MS2 gives tetragonal Hf3Si2 (space group P4/mbm, No. 127) a cell parameter a of 6.965 Å and a unit cell dimension c of 3.625 Å. Experimentally, Hf3Si2 (P4/mbm) has a = 7, c = 3.671 Å (U3Si2 type).

HSE06+D3 predicts that rhombohedral KIO3 has a cell parameter a of 6.187 Å and a unit cell dimension c of 7.684 Å.

DFT (PBE) predicts that chalcopyrite SnCdP2 (space group I-42d, No. 122) has a cell parameter a of 5.977 Å and a unit cell dimension c of 11.722 Å. Experiment gives it a = 5.901, c = 11.514 Å (chalcopyrite, 298 K).

r2SCAN meta-GGA predicts that trigonal Bi2Mg2Ca (space group P-3m1, No. 164) has a cell parameter a of 4.755 Å and a unit cell dimension c of 7.704 Å. Experiment gives Bi2Mg2Ca (P-3m1) a = 4.73, c = 7.68 Å (Al2CaSi2 type, X-ray diffraction).

r²SCAN+rVV10 predicts that monoclinic SnCs2P2Se6 (space group P21/c, No. 14) has a cell parameter a of 10.080 Å, a unit-cell edge length b of 12.770 Å, a unit cell dimension c of 11.274 Å and a β of 94.26 deg.

revPBE+D3 predicts that hcp Co (space group P63/mmc, No. 194) has a cell parameter a of 2.463 Å and a unit cell dimension c of 3.981 Å. Measurements on it find a = 2.507, c = 4.072 Å (hcp, 298 K).

DFT (PBEsol) predicts that orthorhombic Bi2I4O13 (space group P212121, No. 19) has a cell parameter a of 5.676 Å, a unit-cell edge length b of 12.283 Å and a unit cell dimension c of 16.837 Å. As measured, it has a = 5.683, b = 12.394, c = 16.849 Å (163 K, diffraction, on the paper's own axes).

vdW-DF-cx predicts that trigonal Cd2SrSb2 (space group P-3m1, No. 164) has a cell parameter a of 4.715 Å and a unit cell dimension c of 7.728 Å. Experimentally, it has a = 4.709, c = 7.822 Å (diffraction).

AM05 predicts that orthorhombic Li2GeO3 (space group Cmc21, No. 36) has a cell parameter a of 9.658 Å, a unit-cell edge length b of 5.498 Å and a unit cell dimension c of 4.874 Å. As measured, it has a = 9.634, b = 5.481, c = 4.843 Å (diffraction, on the paper's own axes).

BLYP predicts that tetragonal NbTbBa2O6 (space group I4/m, No. 87) has a cell parameter a of 6.077 Å and a unit cell dimension c of 8.661 Å. When it is measured, a = 5.984, c = 8.482 Å (diffraction).

r2SCAN meta-GGA gives triclinic Ba6Al4B14O33 (space group P-1, No. 2) a cell parameter a of 7.024 Å, a unit-cell edge length b of 13.928 Å, a unit cell dimension c of 14.754 Å, an interaxial angle alpha of 86.62 deg, a β of 89.00 deg and an angle between the a and b axes of 83.49 deg.

r2SCAN meta-GGA gives orthorhombic VAgRb2S4 (space group Fddd, No. 70) a cell parameter a of 5.817 Å, a unit-cell edge length b of 13.482 Å and a unit cell dimension c of 23.318 Å. In the lab, it shows a = 5.82, b = 13.359, c = 23.184 Å (diffraction, on the paper's own axes).

r2SCAN meta-GGA gives alpha-Dy2S3 a cell parameter a of 7.303 Å, a unit-cell edge length b of 3.876 Å and a unit cell dimension c of 15.158 Å. As measured, Dy2S3 (Pnma) has a = 10.624, b = 3.866, c = 10.444 Å (X-ray diffraction, on the paper's own axes).

vdW-DF-cx gives C15 Pt2Ho a cell parameter a of 7.579 Å. In the lab, it shows a = 7.591 Å (powder X-ray diffraction).

r2SCAN meta-GGA predicts that rhombohedral CrSc3O6 (space group R-3, No. 148) has a cell parameter a of 8.771 Å and a unit cell dimension c of 10.213 Å. Experimentally, CrSc3O6 (R-3) has a = 8.82, c = 10.22 Å.

PBE+U gives scheelite-type BaWO4 (space group I41/a) a cell parameter a of 5.703 Å and a unit cell dimension c of 12.810 Å. In the lab, it shows a = 5.65, c = 12.725 Å (tetragonal).

HSE06 hybrid DFT gives cubic Laves phase Ir2Nd a cell parameter a of 7.619 Å. In experiments on it, a = 7.605 Å (diffraction).

vdW-DF2 gives Magnéli phase V4O7 a cell parameter a of 5.646 Å, a unit-cell edge length b of 6.925 Å, a unit cell dimension c of 7.135 Å, an interaxial angle alpha of 64.47 deg, a β of 70.74 deg and an angle between the a and b axes of 75.36 deg. In experiments on V4O7 (P-1), a = 5.504 Å (four-circle X-ray diffraction, on the paper's own axes).

DFT-LDA gives green phase CuEr2BaO5 a cell parameter a of 11.864 Å, a unit-cell edge length b of 5.522 Å and a unit cell dimension c of 6.943 Å. In the lab, it shows a = 12.12, b = 5.613, c = 7.093 Å (diffraction, on the paper's own axes).

rev-vdW-DF2 predicts that zircon-type CrYO4 has a cell parameter a of 7.124 Å and a unit cell dimension c of 6.255 Å. When CrYO4 (I41/amd) is measured, a = 7.089, c = 6.281 Å (zircon, 300 K, powder XRD).

DFT (PBE) gives monoclinic KZn4B3O9 (space group P2/c, No. 13) a cell parameter a of 7.031 Å, a unit-cell edge length b of 5.047 Å, a unit cell dimension c of 12.783 Å and a β of 94.11 deg.

r²SCAN+rVV10 gives orthorhombic ZnEu2BaO5 (space group Pnma, No. 62) a cell parameter a of 12.478 Å, a unit-cell edge length b of 5.759 Å and a unit cell dimension c of 7.160 Å. When ZnEu2BaO5 (Pnma) is measured, a = 12.536, b = 5.791, c = 7.179 Å (powder X-ray Rietveld refinement, on the paper's own axes).

revTPSS gives antifluorite Na2Se (space group Fm-3m, No. 225) a cell parameter a of 6.840 Å. In the lab, it shows a = 6.823 Å (antifluorite).

revPBE+D3 gives BaGa2Si2O8 (space group C2/c) a cell parameter a of 13.568 Å, a unit-cell edge length b of 13.327 Å, a unit cell dimension c of 8.768 Å and a β of 100.72 deg.